At the DFT-r2SCAN level, RuNi3Al4 in P4/mmm shows an atomic volume of 12.1 Å³/atom.
According to evGW@r2SCAN, KTlO in C2/m (ε_[100] = -0.8%, uniaxial) has a calculated E_g (direct) of 3.099 eV.
According to mTASK, ordered SnS0.25Se0.5Te0.25 in P4mm (constrained to the Pb4SSe2Te lattice) (remark: doubtful: a control may not isolate what it is meant to, or may not be quite as described) has a calculated E_g (direct) of 0.344 eV.
According to DFT-HSE06, Ba2IrO4 in I4/mmm has a DOS near E_F (about ±0.2 eV) of 0.395 states/eV per atom.
At the PET-OMAD-S (machine-learned potential) level, Ti4AlC2Te in P-6m2 (remark: without LO-TO splitting) shows a highest-frequency Γ mode without LO–TO splitting of 607 cm⁻¹.
At the DFT-r2SCAN level, Bi2CN2O2 in P-3m1 (+2.4% biaxial strain in the (10-10) plane, other dimensions held) shows an energy relative to the unstrained structure of 12.18 meV per atom and a mean in-plane normal stress in the tension-positive convention of 5.311 GPa.
According to DD-PBE0, Si2H7N3O2 in P-1 has a calculated E_g (direct) of 6.728 eV.
At the rev-vdW-DF2 level, MgAl2S4 in R-3m shows an atomic volume of 20.6 Å³/atom. Experiment gives MgAl2S4 (Pnma) a volume of 19.10 Å³/atom (diffraction).
At the DFT-HSE06 level, K2Ti4O9 in C2/m (under 12 GPa pressure) (remark: doubtful) shows an average electron effective mass of 2.29 m₀.
According to r2SCANh, ZnTe in P6422 (-3% equibiaxial strain in (10-10), other strain components zero) has a calculated E_g (direct) of 1.610 eV. In experiments on unstrained ZnTe (F-43m), the band gap is 2.26 eV (298 K).
According to GAM, H2InCl5 in P1 (remark: doubtful: it includes the strain energy of another functional's geometry) has an enthalpy of formation of -0.79 eV atom⁻¹.
At the BLYP+D3(BJ) level, ordered MgS0.25Se0.75 in Pmm2 shows a bulk modulus K of 52 GPa.
According to DFT-HSE06, Na2ScCrSe4 in P2/m (spin-parallel state) has a highest spin magnetic moment among all atomic sites of 3.134 μ_B.
At the rev-vdW-DF2 level, Mo4TeS7 in R3m shows an atomic volume of 19.0 Å³/atom.
At the DFT-r2SCAN level, La5SbBi4 in I4/m shows an atomic volume of 36.5 Å³/atom.
According to DFT-PBEsol, NbCoSi in P-62m has a DOS near E_F (about ±0.2 eV) of 0.494 states/eV per atom.